Simulation summary

ZnTeO4 in F-43m / DFT-PBEsol / low-frequency dielectric constant: 6.4
Bi2 O6 Sr1 in P$\bar{3}$1m, uniaxial strain ε = -1.5% along [0001] / DFT-PBEsol / low-frequency dielectric constant: 11.6
antifluorite dilithium sulfide in Fm$\bar{3}$m, (001) in-plane biaxial strain of -1% / AM05 / low-frequency dielectric constant: 7.4
ordered Si$_{0.5}$Ge$_{0.5}$O$_2$ in Cmmm / DFT-PBE / low-frequency dielectric constant: 13.4
dipotassium monoxide (K$_2$O) in Fm$\bar{3}$m / DFT (LDA) / low-frequency dielectric constant: 7.9; vs experiment: static permittivity = 16 (at 450 MHz)
WMoSe4 in P-6m2, +2.4% biaxial strain in the (0001) plane, other dimensions held / PBE+D3(BJ) (remark: doubtful) / low-frequency dielectric constant: 14.1
H1 Lu1 O2 in Pmn2$_1$ / DFT-PBEsol / low-frequency dielectric constant: 13.2
K4 Se4 Ti1 in P$\bar{4}$3m / DFT-PBEsol / low-frequency dielectric constant: 7.9
c-boron monophosphide / PBE+D3(BJ) / low-frequency dielectric constant: 9.3; vs experiment: static permittivity = 11 (cubic, 298 K)
willemite-II trisilicon tetranitride in I$\bar{4}$3d / DFT-PBEsol / low-frequency dielectric constant: 9.5; vs experiment: Si3N4 (phase not stated): static permittivity = 7 (298 K)
α-aluminum trihydride, (10$\bar{1}$0) in-plane biaxial strain of -1.5% / DFT-PBEsol / low-frequency dielectric constant: 12.6
cadmium monosulfide (CdS) in P6$_3$mc / DFT-PBEsol (remark: doubtful) / low-frequency dielectric constant: 9.7; vs experiment: CdS (hexagonal, P63mc): static permittivity = 9.1 (298 K)
4H-GeC in P63mc / DFT-PBEsol / low-frequency dielectric constant: 11.0
silicon(IV) oxide (SiO$_2$) in I4$_1$/amd / DFT-PBEsol / low-frequency dielectric constant: 8.9; vs experiment: SiO2 (amorphous, fused quartz): static permittivity = 3.78 (at 1 kHz)
rutile germanium(IV) oxide in P4$_2$/mnm, at 10 GPa / DFT-PBEsol / low-frequency dielectric constant: 12.6; vs experiment: GeO2 (P42/mnm) at ambient pressure: static permittivity = 14.5 (single crystal, in the basal plane, infrared reflectance)
ZnS in P3m1 / DFT (r2SCAN) / low-frequency dielectric constant: 8.5; vs experiment: ZnS (F-43m): static permittivity = 8.9 (300 K, oscillator fit to infrared reflectivity)
wurtzite magnesium telluride in P6$_3$mc / DFT-PBE / low-frequency dielectric constant: 8.0; vs experiment: static permittivity = 6.1 (β, wurtzite)
Sc3InN4 in R-3m / DFT-PBEsol / low-frequency dielectric constant: 47.4
zirconium orthogermanate (ZrGeO$_4$) in Cmmm, constrained to the TiGeO$_4$ lattice / DFT-PBEsol / low-frequency dielectric constant: 19.2
spinel CdIn2O4 in Fd-3m / DFT-PBE (remark: doubtful) / low-frequency dielectric constant: 11.8
ordered In$_{0.5}$Al$_{0.5}$P in P3m1, (11$\bar{2}$0) in-plane biaxial strain of +2% / DFT-PBEsol (remark: doubtful) / low-frequency dielectric constant: 12.2
SnSi5C6 in P3m1 / DFT-PBEsol / low-frequency dielectric constant: 11.1
ordered Mg$_{0.5}$Zn$_{0.5}$O in P4/mmm, (001) in-plane biaxial strain of -0.75% / DFT-PBEsol / low-frequency dielectric constant: 15.7
In1 N3 Sc2 in Immm, uniaxial strain ε = -3.6% along [100] / DFT (r2SCAN) / low-frequency dielectric constant: 40.1
InGa4AlP6 in R3, +2% biaxial strain in the (0001) plane, other dimensions held / r2SCAN+D3(BJ) / low-frequency dielectric constant: 11.5
ScGaN2 in R-3m / DFT (LDA) / low-frequency dielectric constant: 43.7
zinc-blende aluminum monophosphide / DFT-PBE / low-frequency dielectric constant: 10.4; vs experiment: static permittivity = 9.6 (cubic)
wurtzite MgO in P63mc, +3% biaxial strain in the (11-20) plane / DFT-PBEsol / low-frequency dielectric constant: 6.2; vs experiment: unstrained MgO (phase not stated): static permittivity = 9.65 (298 K, 10 kHz to 1 MHz)
Al1 O6 Sc1 Y2 in P$\bar{6}$m2, at 9 GPa / DFT-PBEsol / low-frequency dielectric constant: 16.8
ordered MoSe$_{1.5}$Te$_{0.5}$ in P3m1, (0001) in-plane biaxial strain of +1.2% / PBE+D3(BJ) (remark: doubtful) / low-frequency dielectric constant: 16.5
Br1 Cl1 N2 Zr2 in Pmm2, (001) in-plane biaxial strain of +1.6% / PBE+D3(BJ) / low-frequency dielectric constant: 19.6
γ-phosphorus(V) nitride, at 4 GPa / DFT-PBEsol / low-frequency dielectric constant: 10.5; vs experiment: P3N5 (amorphous): static permittivity = 4.4 (film, 298 K, plasma-deposited, independent of frequency)